ordered AlAs<sub>0.25</sub>Sb<sub>0.75</sub> (space group P3m1), +3% strain applied along the [0001] axis
functional: PBEsol
remark: without LO-TO splitting
top zone-centre optical mode: 339 cm-1

SrCaAg2 (space group Amm2)
functional: PBEsol
remark: without LO-TO splitting
top zone-centre optical mode: 154 cm-1

ordered GaP<sub>0.25</sub>As<sub>0.25</sub>Sb<sub>0.5</sub> (space group R3m)
functional: r2SCAN
remark: without LO-TO splitting
top zone-centre optical mode: 352 cm-1

NbInO<sub>2</sub> (space group R-3m)
functional: vdW-DF-C09
remark: without LO-TO splitting
top zone-centre optical mode: 512 cm-1

NbTi<sub>5</sub>C<sub>6</sub> (space group P-3m1)
functional: PBEsol
remark: without LO-TO splitting
top zone-centre optical mode: 726 cm-1

tin arsenide (space group P6<sub>3</sub>/mmc)
functional: r2SCAN
remark: without LO-TO splitting
top zone-centre optical mode: 185 cm-1

InGa4P2As3 (space group R3m), at 3 GPa
functional: r2SCAN
remark: without LO-TO splitting
top zone-centre optical mode: 391 cm-1

Sb2Se3 (space group R-3c)
functional: PET-MAD-S 1.6 (machine-learned potential)
remark: without LO-TO splitting
top zone-centre optical mode: 193 cm-1
observed: Sb2Se3 (orthorhombic Pbnm, Pnma): highest zone-centre phonon = 213.3 cm⁻¹ (single crystal, Raman spectroscopy)

ordered Hg<sub>0.2</sub>Zn<sub>0.8</sub>S<sub>0.2</sub>Te<sub>0.8</sub> (space group R3m), +0.5% strain applied along the [1-100] axis
functional: PET-MAD-S 1.6 (machine-learned potential)
remark: without LO-TO splitting
top zone-centre optical mode: 295 cm-1

delafossite ScCuO<sub>2</sub> (space group R-3m), +1.5% (11-20) biaxial strain
functional: vdW-DF3-opt1
remark: without LO-TO splitting
top zone-centre optical mode: 667 cm-1

SrCu<sub>3</sub>O<sub>4</sub> (space group Cmmm)
functional: MACE-MPA-0 (machine-learned potential)
remark: without LO-TO splitting
top zone-centre optical mode: 510 cm-1

MgYIr2Ge2 (space group P-3m1)
functional: HSE12s
remark: without LO-TO splitting
top zone-centre optical mode: 355 cm-1